* Zr2Ti3Ge4 in P2_1/c: r2SCAN volume 17.1 Å³ per atom
* Y3CdN in Pm-3m: r2SCAN volume 22.4 Å³ per atom
* Suzuki-type Li6MgBr8: r2SCAN volume 22.0 Å³ per atom
* PbFCl-type BaHBr: r2SCAN volume 25.5 Å³ per atom [measured: volume = 25.30 Å³/atom (diffraction)]
* MoBr2Cl2 in P2/c: r2SCAN+D4 volume 28.1 Å³ per atom
* Fe3NiSi in P2_13: r2SCAN volume 11.6 Å³ per atom
* LaPdCuSi2 in I-4m2: r2SCAN volume 17.7 Å³ per atom
* Bi3InSe6 in Pm: r2SCAN+rVV10 volume 28.2 Å³ per atom